1. PtSeSO<sub>8</sub> (Cm, #8): rev-vdW-DF2 volume 13.9 Å3/atom
2. MgCd5Te6 (R3): OFR2 volume 34.1 Å3/atom
3. PtTa<sub>3</sub>N (Pmmm, #47): MACE-MPA-0 (machine-learned potential) volume 14.9 Å3/atom
4. HfTlS<sub>2</sub>Cl (P2<sub>1</sub>/m, #11), under uniaxial strain of -1.5% in the [010] direction: OFR2 volume 25.2 Å3/atom
5. ordered Hg<sub>0.2</sub>Zn<sub>0.8</sub>S (I-4, #82): Stillinger-Weber (force field) volume 20.8 Å3/atom
6. zinc silicon nitride (ZnSiN<sub>2</sub>) (R-3m, #166), under uniaxial strain of +2.4% in the [0001] direction: GGA-PBEsol volume 8.7 Å3/atom
7. MgCu<sub>2</sub>GeSe<sub>4</sub> (I-4, #82): GGA-PBEsol volume 22.3 Å3/atom
8. full-Heusler SnCo<sub>2</sub>Mn: r2SCAN+rVV10 volume 13.0 Å3/atom; vs observed: volume = 13.57 Å³/atom (diffraction)
9. ordered Mg<sub>0.5</sub>Zn<sub>0.5</sub>KH<sub>3</sub> (Fm-3m, #225): HSE volume 12.1 Å3/atom
10. CaLaSi<sub>4</sub> (I-4m2, #119): GGA-PBEsol volume 20.7 Å3/atom
11. V4Pt (R-3m): r2SCAN+SOC volume 13.5 Å3/atom
12. Ni2AuZn (C2/m): r²SCAN volume 12.8 Å3/atom
13. ordered Na<sub>0.5</sub>K<sub>0.5</sub>Br (Fm-3m, #225): LAK volume 28.3 Å3/atom
14. Ga<sub>2</sub>La<sub>3</sub> (I4/mmm, #139): HSEsol volume 28.3 Å3/atom
15. ordered Mg<sub>0.25</sub>Hg<sub>0.5</sub>Zn<sub>0.25</sub>Te (R3m, #160): PET-OMAD-S (machine-learned potential) volume 32.6 Å3/atom
16. Ga<sub>5</sub>N<sub>3</sub>As<sub>2</sub> (R3m, #160), under an applied pressure of 5 GPa: GGA-PBEsol volume 14.7 Å3/atom
17. Zr2RuPd (Fm-3m): PET-OMAD-S (machine-learned potential) volume 17.5 Å3/atom
18. AlMo<sub>2</sub> (I4/mmm, #139): PET-MAD-S 1.6 (machine-learned potential) volume 15.4 Å3/atom
19. delafossite CoPdO<sub>2</sub>, +1.6% biaxial strain parallel to (10-10): r2SCAN+SOC volume 10.4 Å3/atom
20. ZnV2O6 (Amm2), +2% biaxial strain in the (001) plane: MACE-MPA-0 (machine-learned potential) volume 16.3 Å3/atom; vs observed: unstrained ZnV2O6 (C2): volume = 11.07 Å³/atom (diffraction)
21. AlCuSeS (Pm, #6): optB88-vdW volume 24.8 Å3/atom
22. RhIrLa (Imma, #74): DFT-LDA volume 18.0 Å3/atom
23. Pb5SSeTe3 (R3m): PET-MAD-S 1.6 (machine-learned potential) volume 32.3 Å3/atom
24. SrBa<sub>2</sub>S<sub>3</sub> (P-3m1, #164): GGA-PBEsol volume 30.1 Å3/atom